Calculated properties

crystal & space group & theory & result & measured \\
\hline
NiCdK$_{2}$F$_{6}$ & Fm-3m & HSE06 & computed minimum direct energy gap 5.31 eV & - \\
Na3Mg2NpO6 & C2/m & r2SCAN & computed minimum direct energy gap 1.08 eV; computed fundamental gap including spin–orbit effects 1.01 eV & - \\
In$_{2}$BeSe$_{4}$ & I-4 & r2SCAN+rVV10 & computed minimum direct energy gap 1.74 eV & - \\
SrTaO2N & Ima2 & HSE06 & computed minimum direct energy gap 1.85 eV; computed fundamental gap including spin–orbit effects 1.76 eV; computed spin-orbit-corrected direct band-gap energy 1.76 eV & SrTaO2N (perovskite, I4/mcm): optical gap 2.2 eV (diffuse reflectance); SrTaO2N (tetragonal perovskite, I4/mcm): band gap 2.1 eV (powder, diffuse reflectance) \\